DFT results

compound, space group, case, theory, remark, "theoretical direct gap Eg,dir [eV]", experimental value
MgTiN2 (11-20), R-3m, t_film = 4.5 Å, HSE06, -, 1.148, -
Ra2GeO4, I4/mmm, -, HSE06, -, 4.147, -
RaPo (110), Fm-3m, t_film = 12.9 Å, HSE12, -, 1.679, -
Sc2Zr2O7 (010), C2/m, t_film = 13.3 Å, HSE12, -, 5.990, -
CsKAgSb (110), Ama2, t_film = 12.8 Å, HSE06, doubtful: the gap is so narrow that the bands may be crossed or inverted, 0.153, -
Pb3SnS3Se, R3m, -, HSE06, -, 0.522, -
Rb2MgCl2Br2 (100), I4/mmm, t_film = 10.0 Å, HSEsol, -, 5.100, -
AlSb, P42/mnm, "(100) surface, 11.2 Å film", LDA, -, 0.282, "bulk AlSb (zincblende, F-43m): smallest direct gap 2.22 eV (298 K, electroreflectance)"
InAlO3, -, "(100) film, about 10 Å thick (on the ordered crystal's own axes), with Se for the outermost O", LDA, -, 1.046, -
Ag2CdP2S6, C2/c, "2D sheet, 2L", HSE06+D3, -, 3.076, "bulk Ag2CdP2S6 (C2/c): band gap 2.49 eV (298 K, diffuse reflectance)"
Pb3Sn2S2Se3, R3m, -, HSE06, -, 0.341, -
In4GaP5, I-4, -, HSE06, -, 1.578, "Ga0.2In0.8P (alloy, F-43m): band gap 1.54 eV (single crystal, 300 K, direct, absorption)"